tetragonal YC₂ in I4/mmm, 6 GPa | SevenNet-0 (machine-learned potential) | volume: 13 Å³ per atom; vs lab value: YC2 (I4/mmm) at ambient pressure: volume = 13.95 Å³/atom (diffraction)
CdAgSb in F-43m | PET-OMAD-S (machine-learned potential) | volume: 23 Å³ per atom